Computed values

According to DFT (PBEsol), Ni6N in P-31m, No. 162 has a volume of 9.9 Å³ per atom. According to SCAN, chalcopyrite CuBSe2 in I-42d (at 12 GPa) has a volume of 15.2 Å³ per atom. As measured, AuSn4 (Aea2) has a volume of 24.84 Å³/atom (diffraction). According to HSE03, η-AuSn4 in Ccce, No. 68 has a volume of 25.4 Å³ per atom. According to hybrid DFT (HSE06), Ti6Ga2O in Fm-3m has a volume of 14.6 Å³ per atom.